Q: What does PET-OMAD-S (machine-learned potential) give for TlInS (Cmcm) (-0.8% biaxial strain in the (001) plane)?
A: The cell volume per atom is 26.3 Å³ per atom.

Task: estimate the DFT-PBEsol result for Sn9Si (R3m, No. 160).
Answer: cell volume per atom 33.3 Å³ per atom

In the lab, PtK2S2 (Immm) shows a volume of 23.82 Å³/atom (diffraction).
Task: estimate the DFT (LDA) result for PtK2S2 (Immm, No. 71).
Answer: cell volume per atom 22.3 Å³ per atom

Measurements on Nb (Im-3m) find a volume of 18.56 Å³/atom (diffraction).
Task: estimate the SevenNet-l3i5 (machine-learned potential) result for Nb (Pm-3n, No. 223).
Answer: cell volume per atom 18.8 Å³ per atom

Task: estimate the DFT (r2SCAN) result for AlGaIn2Sb4 (Pm, No. 6).
Answer: cell volume per atom 32.1 Å³ per atom

Task: estimate the DFT (r2SCAN) result for Hg5S4Se (Cm, No. 8).
Answer: cell volume per atom 26.7 Å³ per atom

In the lab, HgSe (F-43m) shows a volume of 28.15 Å³/atom (diffraction).
Task: estimate the DFT (LDA) result for zinc-blende HgSe (F-43m).
Answer: cell volume per atom 28.1 Å³ per atom

Task: estimate the rMS-RPBEl result for Bi2O2Te (Fmmm).
Answer: cell volume per atom 20.5 Å³ per atom

Task: estimate the DFT-PBEsol result for Pt2SeS (Fmmm, No. 69).
Answer: cell volume per atom 19.8 Å³ per atom

Q: What does DFT (r2SCAN) give for PdAuZn (Cm) (-2.25% biaxial strain in the (001) plane)?
A: The cell volume per atom is 15.0 Å³ per atom.

Task: estimate the r2SCAN+SOC result for Nb3Zr3N4 (R32, No. 155).
Answer: cell volume per atom 13.4 Å³ per atom

Task: estimate the DFT (LDA) result for Ga2Al2NAs3 (Pmm2, No. 25).
Answer: cell volume per atom 18.8 Å³ per atom

Q: What does DFT-PBEsol give for Al3InAs4 (Pmm2, No. 25)?
A: The cell volume per atom is 24.0 Å³ per atom.

Task: estimate the optPBE-vdW result for ZrMg2SO3 (Cm, No. 8).
Answer: cell volume per atom 15.2 Å³ per atom

Task: estimate the SevenNet-l3i5 (machine-learned potential) result for Ru4Nb5Hf3 (I4/mmm, No. 139) (+2% uniaxial strain along [001]).
Answer: cell volume per atom 17.8 Å³ per atom

Task: estimate the hybrid DFT (HSE06) result for CuAu5 (P-3m1, No. 164).
Answer: cell volume per atom 16.8 Å³ per atom

Task: estimate the hybrid DFT (HSE06) result for CoSb2-type IrN2.
Answer: cell volume per atom 9.0 Å³ per atom

Task: estimate the SOGGA result for AuPdCa2 (Fm-3m, No. 225) (-0.5% biaxial strain in the (110) plane).
Answer: cell volume per atom 21.6 Å³ per atom

Task: estimate the mBEEF result for CaSiAs2 (I-42d, No. 122).
Answer: cell volume per atom 24.6 Å³ per atom

As measured, Ag2HgI4 (I-4) has a volume of 36.01 Å³/atom (diffraction).
Task: estimate the DFT-PBEsol result for Ag2HgI4 (I-42m).
Answer: cell volume per atom 36.1 Å³ per atom

Task: estimate the r2SCAN+SOC result for NbZrBa2O6 (Fm-3m, No. 225) (at 6 GPa).
Answer: cell volume per atom 13.9 Å³ per atom

Task: estimate the optPBE-vdW result for TaNS (R-3m).
Answer: cell volume per atom 16.1 Å³ per atom

Task: estimate the DFT-PBEsol result for In2GaNaBr6 (R-3, No. 148).
Answer: cell volume per atom 30.0 Å³ per atom

Q: What does hybrid DFT (HSE06) give for GaInP2 (Cm, No. 8)?
A: The cell volume per atom is 23.0 Å³ per atom.

Q: What does DFT-PBEsol give for InLi2RbBr5Cl (P1, No. 1)?
A: The cell volume per atom is 31.2 Å³ per atom.

Q: What does SevenNet-0 (machine-learned potential) give for TiCo4Ga (F-43m)?
A: The cell volume per atom is 12.3 Å³ per atom.

Q: What does DFT (r2SCAN) give for Cd3ZnIr2Sr2 (Pm, No. 6)?
A: The cell volume per atom is 24.6 Å³ per atom.

Task: estimate the rVV10 result for AsSBr (P-1, No. 2) (at 4 GPa).
Answer: cell volume per atom 23.0 Å³ per atom

Experimentally, FeF3 (R-3c) has a volume of 12.98 Å³/atom (diffraction).
Task: estimate the hybrid DFT (HSE06) result for α-FeF3 (remark: not the ground state).
Answer: cell volume per atom 13.5 Å³ per atom

Task: estimate the r2SCAN+D3(BJ) result for SnBa2OS3 (Immm, No. 71).
Answer: cell volume per atom 24.0 Å³ per atom

Q: What does AM05 give for La2PdZn2 (C2/m)?
A: The cell volume per atom is 21.8 Å³ per atom.

Q: What does PET-OMAD-S (machine-learned potential) give for Rb5Cs3Se4 (Pm, No. 6)?
A: The cell volume per atom is 39.9 Å³ per atom.